Simulation summary

| compound | symmetry | case | experimental value | functional | result |
|---|---|---|---|---|---|
| stannite Cu$_2$MnSnSe$_4$ | I-42m | - | density = 5.42 g/cm³ (tetragonal, experimental density), a = 5.744, c = 11.423 Å (stannite, 300 K) | PBEsol | density 5.586 g/cm³; mean distance to the nearest neighbour 2.426 Å; lattice constant a 5.699 Å; lattice constant c 11.29 Å; mean distance from the Mn site to its 4 nearest neighbours 2.470 Å |
| TaTi$_3$S$_8$ | P-3m1 | - | - | PBE+D3(BJ) | density 4.444 g/cm³; mean distance to the nearest neighbour 2.424 Å; lattice constant a 3.350 Å; lattice constant c 22.34 Å; mean distance from the S site to its 3 nearest neighbours 2.424 Å |
| rock-salt LiCl | - | - | density = 2.07 g/cm³ (cubic, 298 K), a = 5.14 Å (298 K) | r2SCAN | density 2.134 g/cm³; mean distance to the nearest neighbour 2.546 Å; lattice constant a 5.091 Å; mean distance from the Li site to its 6 nearest neighbours 2.546 Å |
| ordered HfSi$_{0.5}$Ge$_{0.5}$ | Pmmm | - | - | PBEsol | density 10.75 g/cm³; mean distance to the nearest neighbour 2.708 Å; lattice constant a 3.774 Å; lattice constant b 3.885 Å; lattice constant c 4.823 Å; mean distance from the Hf site to its 12 nearest neighbours 2.956 Å |
| SnMgGe2N4 | Cm | - | - | PBEsol | density 5.364 g/cm³; mean distance to the nearest neighbour 1.909 Å; lattice constant a 8.929 Å; lattice constant b 5.576 Å; lattice constant c 5.118 Å; β of the conventional cell 123.2 ° |
| KCuVN$_2$ | P-4m2 | - | - | PBEsol | density 4.028 g/cm³; mean distance to the nearest neighbour 2.133 Å; lattice constant a 3.491 Å; lattice constant c 6.144 Å; mean distance from the K site to its 10 nearest neighbours 3.118 Å |
| ordered Cd$_{0.2}$Zn$_{0.8}$S | I-4m2 | - | - | PBE | density 4.171 g/cm³; mean distance to the nearest neighbour 2.383 Å; lattice constant a 3.906 Å; lattice constant c 27.89 Å; mean distance from the S site to its 4 nearest neighbours 2.401 Å |
| W2Ti2S7Se | Cm | - | - | PBE+D3(BJ) | density 5.851 g/cm³; mean distance to the nearest neighbour 2.413 Å; lattice constant a 24.60 Å; lattice constant b 3.216 Å; lattice constant c 5.652 Å; β of the conventional cell 103.2 ° |
| Cs$_2$BiSbO$_4$ | C2 | C2 ordering, 33% unlike pairs | - | PBEsol | density 5.796 g/cm³; mean distance to the nearest neighbour 2.256 Å; lattice constant a 17.42 Å; lattice constant b 9.506 Å; lattice constant c 7.016 Å; β of the conventional cell 102.2 ° |
| RuNiSi$_4$ | P4/mmm | - | - | PBEsol | density 5.429 g/cm³; mean distance to the nearest neighbour 2.354 Å; lattice constant a 3.840 Å; lattice constant c 5.643 Å; mean distance from the Ni site to its 8 nearest neighbours 2.339 Å |
| Na$_6$ZnCd$_2$ | C2/m | - | - | PBEsol | density 2.801 g/cm³; mean distance to the nearest neighbour 2.984 Å; lattice constant a 9.369 Å; lattice constant b 5.382 Å; lattice constant c 10.53 Å; β of the conventional cell 106.9 ° |
| SnMoS$_2$Se$_2$ | P3m1 | - | - | PBE+D3(BJ) | density 5.825 g/cm³; mean distance to the nearest neighbour 2.553 Å; lattice constant a 3.432 Å; lattice constant c 12.20 Å; mean distance from the Sn site to its 6 nearest neighbours 2.629 Å |
| CsW$_3$O$_9$ | P6/mmm | - | - | PBE | density 7.351 g/cm³; mean distance to the nearest neighbour 2.041 Å; lattice constant a 7.486 Å; lattice constant c 3.855 Å; mean distance from the Cs site to its 12 nearest neighbours 3.359 Å |
| GeSb$_2$Te$_4$ | I-4m2 | - | GeSb2Te4 (stable, layered, R-3m): density = 6.467 g/cm³ (calculated from lattice parameters) | r2SCAN | density 6.165 g/cm³; mean distance to the nearest neighbour 3.009 Å; lattice constant a 6.080 Å; lattice constant c 12.04 Å; mean distance from the Te site to its first shell of neighbours 3.035 Å |
| Lu$_2$Si$_2$O$_7$ | P2$_1$/m | - | Lu2Si2O7 (thortveitite type, monoclinic, C2/m): density = 6.23 g/cm³ | r2SCAN | density 6.364 g/cm³; mean distance to the nearest neighbour 1.715 Å; lattice constant a 5.005 Å; lattice constant b 7.900 Å; lattice constant c 7.255 Å; β of the conventional cell 109.5 ° |
| ordered Ga$_{1.5}$Al$_{1.5}$PN$_2$ | Cm | - | - | PBEsol | density 4.211 g/cm³; mean distance to the nearest neighbour 1.997 Å; lattice constant a 5.814 Å; lattice constant b 10.17 Å; lattice constant c 5.445 Å; β of the conventional cell 90.23 ° |
| Te | Pm-3m | ε$_{biax}$ = -3.6% in the (001) plane | unstrained Te (hexagonal-rhombohedral, P3121): density = 6.25 g/cm³ | PBE | density 6.725 g/cm³; mean distance to the nearest neighbour 3.084 Å; shortest distance from Te to its first shell of neighbours 3.084 Å; longest distance from Te to its first shell of neighbours 3.313 Å; strain normal to the (001) plane 3.557 % |
| 1T-Sc$_2$CCl$_2$ | - | - | a = 3.4, c = 8.858 Å | rVV10 | density 3.140 g/cm³; mean distance to the nearest neighbour 2.448 Å; lattice constant a 3.451 Å; lattice constant c 8.859 Å; mean distance from the Sc site to its 3 nearest neighbours 2.344 Å |
| B2 ScRu | - | ε$_{biax}$ = -0.75% in the (001) plane | unstrained ScRu (B2, Pm-3m): density = 7.4 g/cm³ | PBE | density 7.376 g/cm³; mean distance to the nearest neighbour 2.774 Å; shortest distance from Ru to its first shell of neighbours 2.774 Å; longest distance from Ru to its first shell of neighbours 2.774 Å; strain normal to the (001) plane 0.593 % |
| ZnO | P4/nmm | - | ZnO (phase not stated): density = 5.68 g/cm³ (single crystal, hexagonal, class 6mm) | rev-vdW-DF2 | density 4.902 g/cm³; mean distance to the nearest neighbour 2.013 Å; lattice constant a 3.985 Å; lattice constant c 3.472 Å; mean distance from the Zn site to its 4 nearest neighbours 2.013 Å |
| Sr$_2$Bi | I4/mmm | - | density = 5.75 g/cm³ (La2Sb type, X-ray diffraction), a = 5.01, c = 17.68 Å (La2Sb type, X-ray diffraction) | PBE | density 5.320 g/cm³; mean distance to the nearest neighbour 3.453 Å; lattice constant a 5.143 Å; lattice constant c 18.14 Å; mean distance from the Sr site to its first shell of neighbours 3.807 Å |
| BaPt3O6 | Cmmm | - | - | PBEsol | density 10.56 g/cm³; mean distance to the nearest neighbour 2.053 Å; lattice constant a 7.368 Å; lattice constant b 10.54 Å; lattice constant c 3.314 Å; mean distance from the Ba site to its 8 nearest neighbours 2.602 Å |
| zinc-blende GaBi | F-43m | uniaxial strain ∥ [110]: +0.5% | - | PBEsol | density 7.296 g/cm³; mean distance to the nearest neighbour 2.740 Å; shortest distance from Bi to its first shell of neighbours 2.740 Å; longest distance from Bi to its first shell of neighbours 2.743 Å; mean transverse strain -0.147 % |
| YScIn$_2$N$_4$ | R-3m | R-3m ordering, 33% unlike pairs | - | PBEsol | density 6.886 g/cm³; mean distance to the nearest neighbour 2.314 Å; lattice constant a 3.314 Å; lattice constant c 63.80 Å |